Simulation summary

CoSnCl5F in P1, pressurized to 2 GPa | r²SCAN | volume 20.4 Å³ per atom
BeO in I4/m | PET-OMat-S+D3(BJ) (machine-learned potential) | volume 8.0 Å³ per atom [measured: BeO (P63mc): volume 6.90 Å³/atom (diffraction)]
Sn2CN4 in Aea2, -1.2% [001] uniaxial strain | BLYP | volume 19.8 Å³ per atom
RbInO2 in R-3m | PBEsol+D3 | volume 15.2 Å³ per atom
Y2TeSe in R3m, -1.5% uniaxial strain along [11-20] | BEEF-vdW | volume 26.7 Å³ per atom
Nb4TaCN4 in P-6m2 | HSE | volume 10.8 Å³ per atom
Ag2GaBS4 in I-4 | r²SCAN | volume 18.8 Å³ per atom
ordered Cd0.6Zn0.4S0.8Te0.2 in R3m | HSE | volume 25.0 Å³ per atom
CdAsO2Cl in P2_1/m | r²SCAN | volume 17.0 Å³ per atom
B20 RuSi, biaxially strained by -3% in the (111) plane | PET-MAD-S 1.6 (machine-learned potential) | volume 12.6 Å³ per atom
Sb4Se3 in R-3m, +2% [1-100] uniaxial strain | HSE06+D3(BJ) | volume 26.6 Å³ per atom
Ti5Ru in P4/mmm | AM05 | volume 15.8 Å³ per atom
stannite-type CuMn2InSe4 in I-42m, biaxially strained by -0.75% in the (001) plane | r²SCAN+rVV10 | volume 24.2 Å³ per atom
NbO in Pm-3m, pressurized to 7.5 GPa | PET-OMAD-S (machine-learned potential) | volume 11.9 Å³ per atom [measured: NbO (Pm-3m) at ambient pressure: volume 12.44 Å³/atom (diffraction)]
TiNiCuAl in F-43m, pressurized to 12 GPa | HSE | volume 12.1 Å³ per atom
In3GaP2Sb2 in C2 | GGA-PBEsol | volume 28.1 Å³ per atom
Ti5W3 in P4/mmm | GGA-PBEsol | volume 15.9 Å³ per atom
BaNiO3 in P63mc | optB88-vdW (remark: doubtful) | volume 13.4 Å³ per atom [measured: volume 13.20 Å³/atom (diffraction)]
ordered PbSnS0.5Se1.5 in Pmm2, +1.5% [010] uniaxial strain | PET-OMat-S (machine-learned potential) | volume 28.7 Å³ per atom
double perovskite Sr2AlNbO6, biaxially strained by +1% in the (111) plane | GGA-PBEsol | volume 11.9 Å³ per atom
TiNbAl4 in Amm2 | MS-PBEl | volume 16.0 Å³ per atom
B4PAsSb2 in Pmm2, pressurized to 3 GPa | r²SCAN+D4 | volume 14.8 Å³ per atom
Ba3Hf2ZrO9 in P-3m1 | r²SCAN+rVV10 | volume 14.5 Å³ per atom
BaN2 in C2/c | MS1 | volume 18.7 Å³ per atom [measured: volume 18.37 Å³/atom (295 K, diffraction)]
BaSr2Ca3Mg6 in C2/m | HSE | volume 35.3 Å³ per atom
CoRh4Ti5 in P4/mmm | r²SCAN | volume 14.4 Å³ per atom
SrFeCoP2 in I-4m2 | HSE | volume 16.0 Å³ per atom
CrB-type VB in Cmcm | PET-OMAD-S (machine-learned potential) | volume 8.9 Å³ per atom [measured: volume 9.43 Å³/atom (diffraction)]
Lu3SeS2 in P-3m1 | r²SCAN | volume 20.2 Å³ per atom
RaPbSO6 in P312 | r²SCAN | volume 15.2 Å³ per atom
Mo2RhCu in P4/mmm | r²SCAN | volume 14.1 Å³ per atom
Fr2KLuI6 in Fm-3m | r²SCAN | volume 50.0 Å³ per atom